Formula  Symmetry  Case  experiment  Functional  Remark  Result
ordered RuGe0.5Si0.5  P21  -  -  LDA  doubtful: it includes the strain energy of another functional's geometry  E_form -0.48 eV per atom
Cd3 Se2 Te1  Cmc21  -  -  PBEsol+D3  -  calculated E_gap 0.18 eV
S2 Se2 Sn1 Zr1  P2/m  two-dimensional structure, number of layers: 1  -  PBE+D3(BJ)  -  E_form -0.81 eV per atom
Al3 Cu1 Ru1  I4mm  Ge on the Al site (next to 2 Al, 4 Cu and 4 Ru), 1 of 15 replaced  -  PBE  -  energy of substitution 1.19 eV
Hf1 N1 Ti1  Cmmm  -  -  MACE-MPA-0 (machine-learned potential)  -  V/N 14.0 Å3/atom
HfTiSi4  P21/m  neutral Si vacancy (site 2 of 4), 24-atom cell  -  WC  -  mean density of states in a window of roughly ±0.4 eV centred on EF 0.311 states/eV per atom
geikielite (MgTiO3)  R-3  (11-20) surface, 7.6 Å film  bulk MgTiO3 (geikielite, R-3): band gap = 3.7 eV  PBE  -  calculated E_gap 2.80 eV
TiZrC2  P4/mmm  (110) surface, 15.9 Å film  -  r2SCAN+D3(BJ)-ATM  -  mean density of states in a window of roughly ±0.2 eV centred on EF 0.145 states/eV per atom
Li8 O6 Pb1  R-3  neutral vacant O site, 30-atom supercell  -  HSE06@PBE  -  calculated largest gap near EF 2.575 eV; calculated E_LUMO − E_HOMO 2.575 eV
ordered PbSe0.25S0.75  -  two-dimensional structure  -  r2SCAN  doubtful: the cell and its end members may not have kept one structure  mixing energy relative to isostructural PbSe and PbS sheets 8.251 meV per atom
N8 Sn3 Ti3  P-6  C on the N site (next to 3 Ti), 6.25% C doping  -  PBE  -  total spin magnetic moment of the cell 1 μB; maximum site-projected spin moment 0.339 μB
Cr1 Na1 Se2  -  (11-20)-oriented slab, with a thickness of about 8 Å, orientation given in the ordered crystal's own axes  -  PBE  -  magnetization M 0.75 μ_B/atom
Bi2InSbTe6  -  neutral Te vacancy (site 6 of 6) in a sheet, 20-atom cell  -  PBE  doubtful  work function 4.74 eV
Ag1 In2 Ni1 Pd1  P3m1  (11-20) slab, 6.5 Å thick  -  PW91  -  work function 4.20 eV
ilmenite-type MnGeO3  -  -  ordered moment = 4.6 μB (for Mn, 4.2 K, time-of-flight neutron powder diffraction)  PBE  -  maximum site-projected spin moment 4.780 μB
Ge1 O16 Si6 Sn1  C2/m  -  -  PBEsol  -  effective mass of electrons 0.40 mₑ
orthorhombic TiNiSi  Pnma  (100) surface, 9.2 Å film  -  LDA  doubtful: it includes the strain energy of another functional's geometry  surface energy 3.08 J m⁻²
ordered Ge0.5Si2.5N4  I-4  neutral vacant Si site (site 2 of 2), 28-atom cell, μi = μi(pure element)  -  LDA  -  energy of formation 11.11 eV
corundum-type In2O3  R-3c  (0001) surface, 12.1 Å film  bulk In2O3 (corundum (α), R-3c): optical gap = 3.7 eV  HSE06@PBE  -  calculated E_gap 2.71 eV
Os1 S1 Sn1  Pmn21  (100) slab, 6.1 Å thick  -  PBE0@PBE  doubtful: the step to a band edge, which was taken from another method's bands, may not hold here  calculated E_gap 1.15 eV
In1 N6 Sc5  P2/m  -  -  HSE06  -  calculated E_gap 1.58 eV
As2 Ga1 In4 P3  R3m  (11-20) slab, 4.2 Å thick  -  PBEsol  -  surface energy 0.49 J m⁻²
chalcopyrite AgGaS2  -  (110) slab, 6.1 Å thick  bulk AgGaS2 (I-42d): band gap = 2.58 eV  rSCAN  -  calculated direct gap Eg,dir 2.248 eV
ordered Hg0.5Zn0.5Se  P3m1  In on the Zn site (site 2 of 2), 1 of 8 replaced  -  PET-MAD-S 1.6 (machine-learned potential)  -  energy of substitution 0.29 eV
In3GaP4  Amm2  Pb substituting for Ga, under -0.75% of biaxial strain in the (001) plane, 1 in 4  -  rSCAN  doubtful: it includes the strain energy of another functional's geometry  energy of substitution 1.74 eV
Ag1 Al5 Cu4  Cm  (010) slab, 8.2 Å thick  -  PBEsol  -  surface energy 1.36 J m⁻²
LiHgP  R3m  neutral Hg vacancy, under +3% of biaxial strain in the (111) plane, 24-atom cell, from the pure elements  -  r2SCAN  doubtful: it includes the strain energy of another functional's geometry  energy of formation 1.65 eV
Bi2TaSbO8  Cm  -  -  PBEsol  -  average distance from Bi to its 6 nearest neighbors 2.398 angstrom
beta-Sn3N4  -  (0001) slab, 5.2 Å thick  -  PBE  -  work function 5.79 eV
Au1 Pd1  Pm-3m  (110) slab, 13.7 Å thick  -  PBE  -  work function 5.26 eV
Nb1 O5 Ta1  P21/m  (010) slab, 5.7 Å thick  -  PBE  doubtful: it includes the strain energy of another functional's geometry  surface energy 0.63 J m⁻²
Mo1 Se1 Te1  Pmma  two-dimensional structure, 2-layer  -  PET-OMAD-S+D3(BJ) (machine-learned potential)  -  energy of cleavage 0.96 J m⁻²